DFT results

## wurtzite BP, at 3 GPa
DFT-PBEsol results
lattice constant a: 3.164 Å
lattice constant c: 5.251 Å
density: 3.047 g/cm³
mean distance to the nearest neighbour: 1.943 Å
shortest distance from B to its first shell of neighbours: 1.943 Å
longest distance from B to its first shell of neighbours: 1.964 Å
measured: BP (F-43m) at ambient pressure: density = 2.89 g/cm³

## Al3NP2 [#156], +0.8% biaxial strain in the (11-20) plane
DFT-r2SCAN results
lattice constant a: 3.626 Å
lattice constant c: 9.030 Å
density: 2.552 g/cm³
mean distance to the nearest neighbour: 2.132 Å
shortest distance from N to its first shell of neighbours: 1.898 Å
longest distance from N to its first shell of neighbours: 2.189 Å

## TiSi3C4 [#115], -2% biaxial strain in the (001) plane
DFT-PBEsol results
lattice constant a: 3.063 Å
lattice constant c: 9.117 Å
density: 3.497 g/cm³
mean distance to the nearest neighbour: 1.891 Å
shortest distance from Si to its first shell of neighbours: 1.871 Å
longest distance from Si to its first shell of neighbours: 1.889 Å

## CaMg2Sb2 [#164]
DFT-PBEsol results
lattice constant a: 4.643 Å
lattice constant c: 7.460 Å
density: 3.960 g/cm³
mean distance to the nearest neighbour: 2.920 Å
shortest distance from Mg to its first shell of neighbours: 2.843 Å
longest distance from Mg to its first shell of neighbours: 2.912 Å
measured: a = 4.66, c = 7.58 Å (diffraction), density = 3.95 g/cm³ (Al2CaSi2 type, direct density measurement)

## Ba2N [R-3m], at 0.5 GPa
DFT-r2SCAN results
lattice constant a: 3.987 Å
lattice constant c: 22.70 Å
density: 4.601 g/cm³
mean distance to the nearest neighbour: 2.742 Å
shortest distance from N to its first shell of neighbours: 2.742 Å
longest distance from N to its first shell of neighbours: 2.742 Å
measured: Ba2N (R-3m) at ambient pressure: a = 4.029, c = 22.425 Å (293 K)

## SiGe [P-6m2]
DFT-r2SCAN results
lattice constant a: 3.906 Å
lattice constant c: 6.451 Å
density: 3.925 g/cm³
mean distance to the nearest neighbour: 2.380 Å
shortest distance from Si to its first shell of neighbours: 2.364 Å
longest distance from Si to its first shell of neighbours: 2.396 Å

## ordered Ge0.25Si0.75 [#156], -1% uniaxial strain along [0001]
DFT-r2SCAN results
lattice constant a: 3.871 Å
lattice constant c: 6.328 Å
density: 3.173 g/cm³
mean distance to the nearest neighbour: 2.361 Å
shortest distance from Ge to its first shell of neighbours: 2.379 Å
longest distance from Ge to its first shell of neighbours: 2.399 Å

## B2 CoAl [Pm-3m]
DFT-PBEsol results
lattice constant a: 2.823 Å
density: 6.343 g/cm³
mean distance to the nearest neighbour: 2.445 Å
shortest distance from Co to its first shell of neighbours: 2.445 Å
longest distance from Co to its first shell of neighbours: 2.445 Å
measured: a = 2.86 Å (CsCl type), density = 6.14 g/cm³ (B2, from lattice parameters)

## ZnAl2O4 spinel [Fd-3m], at 6 GPa
DFT-PBEsol results
lattice constant a: 8.024 Å
density: 4.715 g/cm³
mean distance to the nearest neighbour: 1.906 Å
shortest distance from Al to its first shell of neighbours: 1.902 Å
longest distance from Al to its first shell of neighbours: 1.902 Å
change in volume: -2.741 %
measured: ZnAl2O4 (Fd-3m) at ambient pressure: a = 8.091 Å (diffraction); ZnAl2O4 (Fd-3m) at ambient pressure: density = 4.5 g/cm³

## γ-TiCu [P4/nmm], -2.4% biaxial strain in the (110) plane
DFT-PBEsol results
lattice constant a: 3.068 Å
lattice constant c: 5.695 Å
density: 6.910 g/cm³
mean distance to the nearest neighbour: 2.505 Å
shortest distance from Ti to its first shell of neighbours: 2.540 Å
longest distance from Ti to its first shell of neighbours: 3.068 Å
measured: unstrained TiCu (γ, tetragonal, P4/nmm): a = 3.108, c = 5.887 Å; unstrained TiCu (amorphous): density = 6.25 g/cm³

## GaAlO3 [#160], -0.5% biaxial strain in the (0001) plane
PBE+D3(BJ) results
lattice constant a: 3.004 Å
lattice constant c: 19.97 Å
density: 4.619 g/cm³
mean distance to the nearest neighbour: 1.854 Å
shortest distance from Ga to its first shell of neighbours: 1.835 Å
longest distance from Ga to its first shell of neighbours: 1.840 Å

## half-Heusler TiCoSb
DFT-PBEsol results
lattice constant a: 5.817 Å
density: 7.712 g/cm³
mean distance to the nearest neighbour: 2.519 Å
measured: a = 5.883 Å (C1b half-Heusler, X-ray powder diffraction)

## zinc-blende CdS
DFT-PBEsol results
lattice constant a: 5.817 Å
density: 4.875 g/cm³
mean distance to the nearest neighbour: 2.519 Å
shortest distance from S to its first shell of neighbours: 2.519 Å
longest distance from S to its first shell of neighbours: 2.519 Å
measured: a = 5.835 Å (X-ray diffraction), density = 4.82 g/cm³ (cubic)

## BaAgTeF [#129]
DFT-PBEsol results
lattice constant a: 4.486 Å
lattice constant c: 9.466 Å
density: 6.830 g/cm³
mean distance to the nearest neighbour: 2.747 Å

## ε-TiH2 [#139], at 3 GPa
DFT-PBEsol results
lattice constant a: 3.163 Å
lattice constant c: 4.093 Å
density: 4.046 g/cm³
mean distance to the nearest neighbour: 1.884 Å
shortest distance from H to its first shell of neighbours: 1.884 Å
longest distance from H to its first shell of neighbours: 2.236 Å
measured: TiH2 (I4/mmm) at ambient pressure: a = 3.163, c = 4.391 Å; TiH2 (tetragonal, I4/mmm) at ambient pressure: density = 3.9 g/cm³

## frankdicksonite (BaF2), at 4 GPa
DFT-PBEsol results
lattice constant a: 6.018 Å
density: 5.343 g/cm³
mean distance to the nearest neighbour: 2.606 Å
shortest distance from Ba to its first shell of neighbours: 2.606 Å
longest distance from Ba to its first shell of neighbours: 2.606 Å
change in volume: -5.410 %
measured: BaF2 (Fm-3m) at ambient pressure: a = 6.2 Å (298 K), density = 4.88 g/cm³ (single crystal)

## ordered CdS0.5Se0.5 [#115]
DFT-PBEsol results
lattice constant a: 4.215 Å
lattice constant c: 5.961 Å
density: 5.267 g/cm³
mean distance to the nearest neighbour: 2.561 Å
shortest distance from Cd to its first shell of neighbours: 2.540 Å
longest distance from Cd to its first shell of neighbours: 2.624 Å

## antifluorite Li2Se [#225], -1% uniaxial strain along [111]
DFT-PBEsol results
lattice constant a: 5.941 Å
density: 2.941 g/cm³
mean distance to the nearest neighbour: 2.558 Å
shortest distance from Se to its first shell of neighbours: 2.558 Å
longest distance from Se to its first shell of neighbours: 2.577 Å
mean transverse strain: 0.188 %
measured: unstrained Li2Se (Fm-3m): density = 2.91 g/cm³; unstrained Li2Se (cF12, Fm-3m): a = 6.01 Å

## bcc Ta
DFT-PBEsol results
lattice constant a: 3.282 Å
density: 17.00 g/cm³
mean distance to the nearest neighbour: 2.842 Å
mean distance from Ta to its 8 nearest neighbours: 2.842 Å
measured: a = 3.3 Å (bcc, 298 K), density = 16.6 g/cm³ (cubic)

## NaNCO [#160]
DFT-r2SCAN results
lattice constant a: 3.561 Å
lattice constant c: 15.07 Å
density: 1.956 g/cm³
mean distance to the nearest neighbour: 1.504 Å
shortest distance from N to its first shell of neighbours: 1.186 Å
longest distance from N to its first shell of neighbours: 1.186 Å
measured: a = 3.576, c = 15.1 Å, density = 1.937 g/cm³ (F5_1 type)

## Pt2Si [I4/mmm]
DFT-r2SCAN results
lattice constant a: 3.947 Å
lattice constant c: 5.959 Å
density: 14.96 g/cm³
mean distance to the nearest neighbour: 2.473 Å
shortest distance from Si to its first shell of neighbours: 2.473 Å
longest distance from Si to its first shell of neighbours: 2.473 Å
measured: a = 3.93, c = 5.91 Å (tetragonal), density = 15.196 g/cm³ (α, ZrH2 type, at 34 at.% Si, X-ray density)

## rock-salt NaCl [#225]
DFT-PBEsol results
lattice constant a: 5.604 Å
density: 2.206 g/cm³
mean distance to the nearest neighbour: 2.802 Å
measured: a = 5.64 Å (cubic), density = 2.165 g/cm³ (rock salt)

## Hf2CN [#160]
DFT-r2SCAN results
lattice constant a: 3.509 Å
lattice constant c: 17.07 Å
density: 10.48 g/cm³
mean distance to the nearest neighbour: 2.133 Å

## CsO [Immm]
DFT-r2SCAN results
lattice constant a: 4.331 Å
lattice constant b: 6.459 Å
lattice constant c: 7.558 Å
density: 4.677 g/cm³
mean distance to the nearest neighbour: 2.232 Å
shortest distance from O to its first shell of neighbours: 1.511 Å
measured: a = 4.322, b = 6.43, c = 7.517 Å (diffraction, on the paper's own axes), density = 4.7 g/cm³ (orthorhombic)

## ZnGeN2 [#166]
DFT-PBEsol results
lattice constant a: 2.954 Å
lattice constant c: 15.05 Å
density: 7.268 g/cm³
mean distance to the nearest neighbour: 2.076 Å

## ordered Ga0.5Al0.5N [#123], -3% uniaxial strain along [001]
DFT-PBEsol results
lattice constant a: 2.957 Å
lattice constant c: 4.019 Å
density: 5.895 g/cm³
mean distance to the nearest neighbour: 2.009 Å
shortest distance from Al to its first shell of neighbours: 2.009 Å
longest distance from Al to its first shell of neighbours: 2.091 Å

## LiBeP [#129]
DFT-PBEsol results
lattice constant a: 3.584 Å
lattice constant c: 5.958 Å
density: 2.037 g/cm³
mean distance to the nearest neighbour: 2.331 Å
measured: a = 3.617, c = 6.032 Å (anti-PbFCl type), density = 1.98 g/cm³ (anti-PbFCl type)

## KCdSb [P4/nmm]
DFT-PBEsol results
lattice constant a: 4.776 Å
lattice constant c: 8.193 Å
density: 4.856 g/cm³
mean distance to the nearest neighbour: 3.146 Å
measured: a = 4.778, c = 8.277 Å (tetragonal, powder XRD)

## ZnSiN2 [R-3m], -1.6% biaxial strain in the (0001) plane
DFT-PBEsol results
lattice constant a: 2.773 Å
lattice constant c: 14.98 Å
density: 6.067 g/cm³
mean distance to the nearest neighbour: 1.967 Å
shortest distance from Si to its first shell of neighbours: 1.895 Å
longest distance from Si to its first shell of neighbours: 1.895 Å

## β-Sn [#141], at 2 GPa
DFT-PBEsol results
lattice constant a: 5.757 Å
lattice constant c: 3.138 Å
density: 7.580 g/cm³
mean distance to the nearest neighbour: 2.984 Å
shortest distance from Sn to its first shell of neighbours: 2.984 Å
longest distance from Sn to its first shell of neighbours: 3.138 Å
measured: Sn (body-centred tetragonal, I41/amd) at ambient pressure: a = 5.832, c = 3.181 Å (298 K); Sn (white tin, I41/amd) at ambient pressure: density = 7.29 g/cm³ (288 K)

## CdCl2 [#166], at 1.5 GPa
PBE+D3(BJ) results
lattice constant a: 3.822 Å
lattice constant c: 16.87 Å
density: 4.277 g/cm³
mean distance to the nearest neighbour: 2.638 Å
shortest distance from Cl to its first shell of neighbours: 2.638 Å
longest distance from Cl to its first shell of neighbours: 2.638 Å
measured: CdCl2 (C19, R-3m) at ambient pressure: density = 4.047 g/cm³; CdCl2 (hexagonal, R-3m) at ambient pressure: a = 3.854, c = 17.46 Å

## K2S [Fm-3m]
DFT-PBEsol results
lattice constant a: 7.311 Å
density: 1.874 g/cm³
mean distance to the nearest neighbour: 3.166 Å
shortest distance from K to its first shell of neighbours: 3.166 Å
longest distance from K to its first shell of neighbours: 3.166 Å
measured: a = 7.406 Å (cubic), density = 1.805 g/cm³ (C1 (antifluorite))